DFT results

high-temperature hexagonal BaAl₂O₄; HISS; calculated largest Eg near the Fermi energy 6.482 eV; calculated energy gap between occupied and unoccupied states 6.482 eV [expt.: BaAl2O4 (P63): optical gap = 6.5 eV (roughly, at 10 K, by ultraviolet excitation spectroscopy, on a powder)]
Ca₂MgPd₃Sb₄ (P4̄m2); DFT-r2SCAN; N(E) within ~0.4 eV of EF 0.346 states/eV per atom
HfS3 (P21/m), Ru substituting for S (site 2 of 3), 8.33% Ru; PBEsol+DMFT; long-time d-shell moment in the paramagnet (maximum over sites) 1.407 μ_B; largest instantaneous d-shell magnetic moment 1.905 μ_B
TiNb₂Mo₃ (Amm2); PET-MAD-S 1.6 (machine-learned potential); incompressibility 153 GPa
Sn₂WMo₂S₁₀ (Cm), two-dimensional structure, 1 layer; HSE06+D3; avg. NN distance rNN 2.421 angstrom; vertical distance between the top and bottom atoms 3.122 angstrom; unit-cell parameter a 5.624 angstrom; b 17.20 angstrom
Ba₃Mg₃CdAu₄ (Cm); DFT-PBEsol; formation enthalpy -0.57 eV/atom
Al₂SSe₂ (Imm2), neutral selenium vacancy (VSe), 45-atom cell, from the pure elements; MS-B86bl (remark: doubtful: it includes the strain energy of another functional's geometry); E_form 3.49 eV
Au7AgGa2Sb2 (I4/mmm), neutral Au vacancy (6-fold site), 24-atom cell, from the pure elements; PET-OMAD-S (machine-learned potential); E_form 1.17 eV
SrYCuS₃ (Cmcm), scandium substituting for yttrium (ScY), 1 in 6; DFT-r2SCAN; substitution energy 0.59 eV
In₆TeSe₃S₄ (P1); PET-OMat-S (machine-learned potential); mean atomic volume 25.5 Å3/atom
FeCo₄Ga₃ (R3̄m); DFT-PBEsol; N(E) within ~0.4 eV of EF 0.580 states/eV per atom; max. atomic spin moment ms 2.768 μ_B
W₂MoSiC₄ (P3m1), nitrogen substituting for carbon (NC) (next to 3 Mo and 1 W), 1 in 16; DFT-PBEsol; N(E) within ~0.4 eV of EF 0.467 states/eV per atom